First-principles data

According to PBEsol, ordered Sc$_{0.5}$In$_{0.5}$N (space group P$\bar{4}$m2, tetragonal) (remark: without LO-TO splitting) has an ω$_{max}$(Γ) of 588 1/cm.
At the PBEsol level, ordered Cd$_{0.8}$Hg$_{0.2}$S (space group Imm2, orthorhombic) (under biaxial strain of +2% in the (001) plane) (remark: without LO-TO splitting) shows an ω$_{max}$(Γ) of 287 1/cm.
According to PBE, TiNb2N3 (space group C2/m) (remark: without LO-TO splitting) has an ω$_{max}$(Γ) of 592 1/cm.
According to PET-MAD-S 1.6 (machine-learned potential), ordered Si$_{0.5}$Ge$_{0.25}$Sn$_{0.25}$ (space group P$\bar{4}$m2, tetragonal) (under biaxial strain of +1% in the (001) plane) (remark: without LO-TO splitting) has an ω$_{max}$(Γ) of 370 1/cm.
According to PBE, delafossite copper aluminum dioxide (space group R$\bar{3}$m, rhombohedral) (under biaxial strain of +1.2% in the (0001) plane) (remark: without LO-TO splitting) has an ω$_{max}$(Γ) of 723 1/cm. Measurements on unstrained CuAlO2 (delafossite, R-3m) find a highest zone-centre phonon of 767 cm⁻¹ (powder, Raman spectroscopy).
According to PBEsol, Cu3Au-type Ir$_3$Zr (remark: without LO-TO splitting) has an ω$_{max}$(Γ) of 213 1/cm.
At the PBE level, strontium platinum arsenide (SrPtAs) (space group P6$_3$/mmc, hexagonal) (-2.4% strain applied along the [1$\bar{1}$00] axis) (remark: without LO-TO splitting) shows an ω$_{max}$(Γ) of 217 1/cm.
At the GFN1-xTB (tight binding) level, fluorite-type nickel disilicide (+1.2% strain applied along the [001] axis) (remark: without LO-TO splitting) shows an ω$_{max}$(Γ) of 194 1/cm.
At the PBEsol level, yttrium orthoniobate (space group P2/c, monoclinic) (under biaxial strain of +2% in the (010) plane) (remark: without LO-TO splitting) shows an ω$_{max}$(Γ) of 777 1/cm. Experimentally, unstrained YNbO4 (M fergusonite (monoclinic), C2/c) has a highest zone-centre phonon of 832 cm⁻¹ (Raman-active modes only, Raman spectroscopy).
According to PBEsol, intermetallic AuCuIn (space group F$\bar{4}$3m, cubic) (remark: without LO-TO splitting) has an ω$_{max}$(Γ) of 169 1/cm.
At the Tersoff (force field) level, ordered Ge$_{0.75}$Si$_{0.25}$ (space group P$\bar{4}$m2, tetragonal) (under uniaxial strain of +2% in the [001] direction, other dimensions fixed) (remark: without LO-TO splitting) shows an ω$_{max}$(Γ) of 418 1/cm.
At the MACE-MPA-0 (machine-learned potential) level, CN$_2$Nb$_3$ (space group R32, rhombohedral) (remark: without LO-TO splitting) shows an ω$_{max}$(Γ) of 506 1/cm.
According to SevenNet-0 (machine-learned potential), TaWMoSi6 (space group Cm) (remark: without LO-TO splitting) has an ω$_{max}$(Γ) of 344 1/cm.
At the GFN1-xTB (tight binding) level, ordered Si$_{2.5}$Ge$_{0.5}$C$_2$ (space group R3m, rhombohedral) (remark: without LO-TO splitting) shows an ω$_{max}$(Γ) of 774 1/cm.
At the MACE-MPA-0 (machine-learned potential) level, niobium tantalum carbide (NbTa$_2$C$_3$) (space group P$\bar{3}$m1, trigonal) (remark: without LO-TO splitting) shows an ω$_{max}$(Γ) of 627 1/cm.
At the PET-OMat-S (machine-learned potential) level, fluorite-type PtGa2 (space group Fm-3m) (remark: without LO-TO splitting) shows an ω$_{max}$(Γ) of 151 1/cm.
According to PBE+D3(BJ), ordered Hf$_{0.5}$Zr$_{0.5}$Cl$_2$F$_2$ (space group P2, monoclinic) (remark: without LO-TO splitting) has an ω$_{max}$(Γ) of 662 1/cm.
According to PBE+D3(BJ), Sb$_2$SiZn (space group R3m, rhombohedral) (remark: doubtful: differences from other cells or methods may come from unequal k-meshes, smearings or other settings; without LO-TO splitting) has an ω$_{max}$(Γ) of 358 1/cm.
At the PET-OMAD-S (machine-learned potential) level, ordered SnS$_{0.5}$Se$_{0.5}$ (space group R$\bar{3}$m, rhombohedral) (remark: without LO-TO splitting) shows an ω$_{max}$(Γ) of 173 1/cm.
According to GFN1-xTB (tight binding), Pb6HgZnTe8 (space group P2/m) (remark: without LO-TO splitting) has an ω$_{max}$(Γ) of 170 1/cm.
At the PBEsol level, ordered Cd$_{0.5}$Hg$_{0.5}$Se$_{0.5}$Te$_{0.5}$ (space group P3m1, trigonal) (remark: without LO-TO splitting) shows an ω$_{max}$(Γ) of 174 1/cm.
At the PET-OMAD-S (machine-learned potential) level, intermetallic Sc$_5$Nb (space group Pmm2, orthorhombic) (remark: without LO-TO splitting) shows an ω$_{max}$(Γ) of 228 1/cm.
According to r2SCAN, titanium tantalum carbide (TiTaC$_2$) (space group Pmmn, orthorhombic) (+1.5% [001]/[100] shear strain) (remark: without LO-TO splitting) has an ω$_{max}$(Γ) of 680 1/cm.
At the PET-OMat-S (machine-learned potential) level, potassium nickel oxide (K$_2$NiO$_2$) (space group I4/mmm, tetragonal) (under biaxial strain of -1% in the (001) plane) (remark: without LO-TO splitting) shows an ω$_{max}$(Γ) of 768 1/cm.
At the PET-OMat-S (machine-learned potential) level, L10 NiFe (space group P4/mmm) (remark: without LO-TO splitting) shows an ω$_{max}$(Γ) of 284 1/cm.
At the LDA level, rutile-type silicon(IV) oxide (+1.2% [100]/[001] shear strain) (remark: without LO-TO splitting) shows an ω$_{max}$(Γ) of 944 1/cm. When unstrained SiO2 (rutile (stishovite), P42/mnm) is measured, the highest zone-centre phonon is 967 cm⁻¹ (Raman scattering).
According to MACE-MPA-0 (machine-learned potential), CdSc2SnO6 (space group P-6m2) (remark: without LO-TO splitting) has an ω$_{max}$(Γ) of 606 1/cm.
At the PET-OMat-S+D3(BJ) (machine-learned potential) level, 1T-stannic selenide (space group P$\bar{3}$m1, trigonal) (under an applied pressure of 2 GPa) (remark: without LO-TO splitting) shows an ω$_{max}$(Γ) of 238 1/cm.
According to PBE, a 2D slab of SeTeW (remark: without LO-TO splitting) has an ω$_{max}$(Γ) of 275 1/cm.
At the Stillinger-Weber (force field) level, ordered Hg$_{0.5}$Zn$_{0.5}$S$_{0.5}$Se$_{0.5}$ (space group R3m, rhombohedral) (remark: without LO-TO splitting) shows an ω$_{max}$(Γ) of 408 1/cm.
At the LDA level, InBNP (space group P3m1) (remark: without LO-TO splitting) shows an ω$_{max}$(Γ) of 1039 1/cm.
At the PET-OMat-S (machine-learned potential) level, As$_3$Ga$_2$In$_2$N (space group Pm, monoclinic) (remark: without LO-TO splitting) shows an ω$_{max}$(Γ) of 453 1/cm.